r2SCAN meta-GGA gives Sr4SnTe5 (space group I4/mmm) (uniaxial strain ∥ [001]: +1.5%) a lattice constant a of 4.689 Å, a lattice parameter c of 33.82 Å, a D_calc of 4.944 g/cm3, a nearest-neighbor distance averaged over all atoms of 3.312 Å, a d_min(Sn–first shell) of 3.304 Å and a longest center-to-vertex distance in the Sn coordination polyhedron of 3.316 Å.
r2SCAN meta-GGA predicts that InAl3AsSb3 (space group R3m) has a lattice constant a of 4.345 Å, a lattice parameter c of 42.72 Å, a D_calc of 4.536 g/cm3 and a nearest-neighbor distance averaged over all atoms of 2.618 Å.
r2SCAN meta-GGA predicts that HfRuIrAl (space group F-43m) (uniaxial strain ∥ [111]: -1%) has a lattice constant a of 6.232 Å, a D_calc of 13.69 g/cm3, a nearest-neighbor distance averaged over all atoms of 2.673 Å, a d_min(Al–first shell) of 2.671 Å, a longest center-to-vertex distance in the Al coordination polyhedron of 2.708 Å and a mean strain normal to the load axis of 0.269 %.
rVV10 gives anorpiment (As2S3) (space group P-1) a lattice constant a of 5.888 Å, a unit cell dimension b of 8.815 Å, a lattice parameter c of 10.20 Å, a D_calc of 3.240 g/cm3 and a nearest-neighbor distance averaged over all atoms of 2.306 Å. As measured, it has a = 5.758, b = 8.717, c = 10.268 Å (single crystal, single-crystal X-ray diffraction, on the paper's own axes). As measured, As2S3 (phase not stated) has a density of 3490 kg/m³.